Simulation summary

[PBE+U] MnNiMo2O8 (C2/m): volume = 13 Å³/atom
[SevenNet-0 (machine-learned potential)] Ce2CuS4 (I4/mmm): volume = 21 Å³/atom
[MACE-MPA-0 (machine-learned potential)] Ni2Al5 (I4/mmm), -1.2% uniaxial strain along [110]: energy relative to the unstrained cell = 0.994 meV/atom, uniaxial stress, positive in tension = -1.899 GPa
[PBE+D3(BJ)] TiReS2Te2 (P-6m2): volume = 20 Å³/atom
[PBE] AuIn4 (Ccce), +0.75% biaxial strain in the (001) plane: density of states within about 0.2 eV of the Fermi level = 0.405 states/eV per atom, energy relative to the unstrained cell = 0.697 meV/atom, mean in-plane stress, positive in tension = 0.460 GPa
[HSE06@PBE] monoclinic GeHfN4Pb2 (#8): calculated smallest direct gap = 3.096 eV
[PBE] NbMo (Pm-3m), on the lattice of WMo: density of states within about 0.2 eV of the Fermi level = 0.552 states/eV per atom, mean Fermi velocity = 8.851 10⁵ m/s, shear modulus (Hill average) = 99.14 GPa, Young's modulus (Hill average) = 264.6 GPa, elastic constant C11 = 453.1 GPa, elastic constant C12 = 172.7 GPa
[PBEsol] monoclinic ordered SnS1.25Se0.75 (#8), +1.6% uniaxial strain along [100]: longest distance from Sn to its first shell of neighbours = 2.711 Å, mean transverse strain = -0.362 %
[PBE+D3(BJ)] trigonal HfSSe (#156): lattice constant a = 3.660 Å, lattice constant c = 5.912 Å, density = 7.009 g/cm³, mean distance to the nearest neighbour = 2.583 Å, shortest distance from Se to its first shell of neighbours = 2.671 Å, longest distance from Se to its first shell of neighbours = 2.671 Å
[PBE] orthorhombic ordered BaZr0.5Ti0.5O3 (#38), on the lattice of Pb2ZrTiO6: mean distance to the nearest neighbour = 2.126 Å, mean distance from the Ba site to its 5 nearest neighbours = 2.850 Å
[PBE] BaCaHf2O6 (Pm) (remark: doubtful): hole mass (harmonic mean over directions) = 1.676 m_e
[AM05] cubic AgAl5S8 (#216): volume = 19 Å³/atom
[r2SCAN] LiCuCl2 (R-3m), at 6 GPa: calculated band gap = 3.0 eV
[PBE] BaSr2Pb3O9 (P-3m1): volume = 16 Å³/atom
[r2SCAN] tetragonal AsLu2N2 (#139), at 2 GPa (remark: doubtful): lattice constant c = 13.04 Å
[PET-OMAD-S (machine-learned potential)] triclinic CGe5Si4Sn2 (#1) (remark: without LO-TO splitting): highest zone-center phonon frequency = 697 cm-1
[MACE-MPA-0 (machine-learned potential)] monoclinic CHfNZr (#11), +3.38% shear strain between [100] and [010]: energy relative to the unstrained cell = 7.697 meV/atom, shear stress = 5.899 GPa
[PBEsol] trigonal C4Cs4CuRh (#164), +3% biaxial strain in the (11-20) plane: mean in-plane stress, positive in tension = 3.445 GPa
[PBEsol] tetragonal HfO2, +1.6% biaxial strain in the (001) plane, other dimensions held: mean distance to the nearest neighbour = 2.071 Å, shortest distance from Hf to its first shell of neighbours = 2.071 Å, longest distance from Hf to its first shell of neighbours = 2.071 Å
[PBEsol] TiIrO4 (Cmmm): longest distance from Ir to its first shell of neighbours = 1.977 Å
[HSE06@PBE] ideal beta-cristobalite GeO2 (#227), +2% biaxial strain in the (110) plane: calculated band gap = 3.9 eV; vs expt.: unstrained GeO2 (rutile, P42/mnm): optical gap 5.35 eV (direct-allowed transition)
[CHGNet 0.3.0 (machine-learned potential)] L12-ordered Fe3Pt, -1% biaxial strain in the (001) plane (remark: without LO-TO splitting): highest zone-center phonon frequency = 122 cm-1
[PBE] tetragonal NbO6ScSr2 (#123) (remark: doubtful): hole mass (harmonic mean over directions) = 1.488 m_e
[PBEsol] monoclinic ordered Al0.5Ga1.5O3 (#8): volume = 10 Å³/atom
[HSE06@PBE] rhombohedral N2RuZr (#166), +3% uniaxial strain along [11-20], other dimensions held: calculated smallest direct gap = 1.903 eV
[HSE06] ScPb2SbO6 (P4/mmm), +3.6% biaxial strain in the (100) plane: calculated smallest direct gap = 3.165 eV
[PBE] monoclinic ordered Zr0.25Ti0.75N (#12): density of states within about 0.2 eV of the Fermi level = 0.421 states/eV per atom
[PBEsol+D3(BJ)] CdZn5S4Se2 (P3m1): calculated band gap = 1.2 eV
[PBE] L11 CuPt, +2% uniaxial strain along [0001]: lattice constant a = 2.728 Å, lattice constant c = 13.21 Å, density = 15.12 g/cm³, mean distance to the nearest neighbour = 2.708 Å, shortest distance from Cu to its first shell of neighbours = 2.708 Å, longest distance from Cu to its first shell of neighbours = 2.728 Å; vs expt.: unstrained CuPt (L1_1 (rhombohedral, ordered), R-3m): a = 2.7, c = 12.9 Å; unstrained CuPt (rhombohedral mineral, R-3m): density 15.63 g/cm³ (calculated from X-ray cell)
[revPBE] tetragonal MgMnTe2 (#115) (remark: not the ground state): largest spin moment on one atom = 4.724 μB
[r2SCAN] cubic CoTi (#221): density of states within about 0.2 eV of the Fermi level = 0.618 states/eV per atom, mean Fermi velocity = 4.267 10⁵ m/s, spin polarisation near the Fermi level = 66.21 %, largest spin moment on one atom = 1.286 μB
[rVV10] alpha-Sc, +2.25% biaxial strain in the (10-10) plane: calculated band gap = 0.0 eV; vs expt.: unstrained Sc (P63/mmc): band gap 0 eV (a metal, no gap)